DFT results

compound, space group, system, functional, remark, result, measured
Ga1 In1 O3, "R32, #155", -, r2SCAN, -, incompressibility 202 GPa, -
Ge1 In1, "Pm-3m, #221", -, SevenNet-0 (machine-learned potential), -, atomic volume 23.4 Å³/atom, -
Co2AgAu, P-6m2, "+2.25% uniaxial strain along [1-100], other dimensions held", EAM (force field), -, elastic strain energy 4.931 meV atom⁻¹; axial stress under uniaxial loading (tensile positive) 4.816 GPa, -
Hf3 O8 Zr1, "P-4m2, #115", under biaxial strain of +2.4% in the (001) plane, PBE, -, atomic volume 11.8 Å³/atom, -
chalcopyrite CuAlS2, "I-42d, #122", uniaxial [100] strain of -1%, PBE, -, lattice constant c 10.59 angstrom; mass per unit volume 3.428 g/cc; average nearest-neighbor distance ⟨d_NN⟩ 2.290 angstrom; shortest S–neighbor distance in the first coordination shell 2.279 angstrom; first-shell S bond distance (max.) 2.321 angstrom; avg. transverse strain ε_T 0.369 %, "unstrained CuAlS2 (I-42d): density = 3.45 g/cm³; unstrained CuAlS2 (chalcopyrite, I-42d): a = 5.323, c = 10.44 Å (298 K)"
Pt1 S4 W1, "P-6m2, #187", -, r2SCAN+rVV10, -, mean density of states in a window of roughly ±0.2 eV centred on E_F 0.481 states/eV per atom, -
Cd2 Pb8 S5 Te5, "Cm, #8", "under uniaxial strain of +2% in the [100] direction, other dimensions fixed", PBE, -, elastic strain energy 1.908 meV atom⁻¹; axial stress under uniaxial loading (tensile positive) 0.993 GPa, -
3R-WS2, R3m, -, r2SCAN, doubtful: it includes the strain energy of another functional's geometry, relative energy vs. the 2H polytype 1.90 meV atom⁻¹, -
NiCoO2, R-3m, on the lattice of PtCoO2, PBE, -, average Fermi velocity 1.843 10⁵ m/s; maximum site-projected spin moment 0.000 μ_B, -
zinc-blende GaP, F-43m, -, LDA, -, relative energy vs. the wurtzite polymorph -8.98 meV atom⁻¹, -
NbMo, Pm-3m, -, PBEsol, -, mass per unit volume 9.618 g/cc; average nearest-neighbor distance ⟨d_NN⟩ 2.767 angstrom; lattice parameter a 3.195 angstrom; minimum nearest-neighbour distance for Mo 2.767 angstrom, -
Hf1 O4 Zr1, "Pmmn, #59", using the ZrTiO4 cell parameters, PBE, -, average electron effective mass 1.03 m₀, -
1T-SnSe2, -, uniaxial [11-20] strain of +0.5%, PBE+D3(BJ), -, lattice parameter a 3.843 angstrom; lattice constant c 5.995 angstrom; mass per unit volume 5.972 g/cc; average nearest-neighbor distance ⟨d_NN⟩ 2.729 angstrom; shortest Se–neighbor distance in the first coordination shell 2.729 angstrom; first-shell Se bond distance (max.) 2.736 angstrom, "unstrained SnSe2 (P-3m1): a = 3.811, c = 6.137 Å (powder X-ray diffraction); unstrained SnSe2 (trigonal, P-3m1): density = 6.01 g/cm³"
C1 O5 Sb2, "Imm2, #44", under 4.5 GPa, SevenNet-0+D3(BJ) (machine-learned potential), -, atomic volume 12.3 Å³/atom, -
Hf1 N2 Zr1, "P4/mmm, #123", under biaxial strain of +2.4% in the (001) plane, PBEsol, -, mean density of states in a window of roughly ±0.2 eV centred on E_F 0.319 states/eV per atom; average Fermi velocity 9.866 10⁵ m/s; elastic strain energy 23.87 meV atom⁻¹; average of the two in-plane principal stresses (tension taken as positive) 13.61 GPa, -
Ge3 Si5, "Amm2, #38", under biaxial strain of -1% in the (100) plane, PBEsol, -, elastic strain energy 2.488 meV atom⁻¹; average of the two in-plane principal stresses (tension taken as positive) -1.918 GPa, -
O6 Pb1 Re2, "R-3m, #166", uniaxial [0001] strain of -2.4%, PET-MAD-S 1.6 (machine-learned potential), -, atomic volume 12.6 Å³/atom, -
O4 Sc1 Ta1, "Cmmm, #65", -, GW (G0W0 from PBE), -, computed min. direct gap 4.010 eV, -
O5 Sn1 Te1, "Amm2, #38", -, SCAN, doubtful, mean density of states in a window of roughly ±0.4 eV centred on E_F 0.092 states/eV per atom, -
As1 Ga1 In3 N3, "P3m1, #156", -, SevenNet-0 (machine-learned potential), doubtful: it relaxed to a cell whose proportions differ from the given one's by over 8%, lowest ω_opt(Γ) (< 0 if imaginary) 30.95 cm-1, -
Au1 Cd2, "I4/mcm, #140", -, PET-MAD-S 1.6 (machine-learned potential), -, atomic volume 20.7 Å³/atom, -
Ag2 Ta1 W1, "Imm2, #44", under 3 GPa, PBEsol, -, mean density of states in a window of roughly ±0.2 eV centred on E_F 0.948 states/eV per atom; average Fermi velocity 2.753 10⁵ m/s, -
L10 NiCu, -, under biaxial strain of +4.5% in the (100) plane, PBEsol, -, computed energy band gap 0.00 eV, -
S1 Se1 Ti1, "P3m1, #156", using the ZrSSe cell parameters, optB88-vdW, without LO-TO splitting, ω_max(Γ) 284 cm-1, -